Computed values

Mg$_{5}$Zr$_{4}$ in I4/mmm, (110) in-plane biaxial strain of +1%; DFT (r2SCAN); cell volume per atom 23.0 Å^3/atom
CrB-type niobium monoboride, (001) in-plane biaxial strain of +1.5%; DFT (r2SCAN); cell parameter a 3.346 Å; b-axis lattice constant 8.874 Å; unit-cell parameter c 3.142 Å; mass per unit volume 7.385 g/cm3; average distance from each atom to its closest neighbor 2.146 Å; shortest bond length from B to its first coordination sphere 1.868 Å [measured: NbB (Cmcm): a = 3.296, b = 8.722, c = 3.165 Å (polycrystal, 295 K, powder X-ray diffraction, on the paper's own axes); unstrained NbB (δ, orthorhombic, Cmcm): density = 7.57 g/cm³ (theoretical density)]
V$_{2}$MoO$_{8}$ in Cmm2, [100] axis strained uniaxially by -1.5%; DFT (r2SCAN); effective mass of electrons 1.12 m_0
NbV$_{2}$Sn$_{6}$ in C222; revTPSS; calculated VBM–CBM gap 0.00 eV
D019 Fe$_{3}$Ga, 120-degree spin ordering; hybrid DFT (HSE06) (remark: doubtful); ΔE vs. the FM-start solution 425.3 meV per Fe atom
WCo$_{3}$ in R-3m; DFT-PBEsol; formation energy -0.12 eV/atom
Pb$_{3}$HgTe$_{4}$ in P1; SCAN; effective mass of electrons 0.23 m_0
W2MoSi2 in P4/mbm; DFT (r2SCAN) (remark: doubtful); electronic density of states near the Fermi level (within about 0.2 eV) 0.464 states/eV per atom
La$_{2}$CCl$_{2}$ in P-3m1; rVV10; bulk modulus 37 GPa
In3GaAs2Sb2 in Pmm2; PET-OMat-S (machine-learned potential); bulk modulus 44 GPa
MnFe$_{3}$Co$_{2}$ in Pm; DFT-PBEsol; electron spin polarization in an energy window around E$_{F}$ 14.09 %; largest atomic spin magnetic moment 2.471 μB
Zn$_{2}$SnSiBi$_{4}$ in I-4; DFT-PBEsol; formation energy 0.18 eV/atom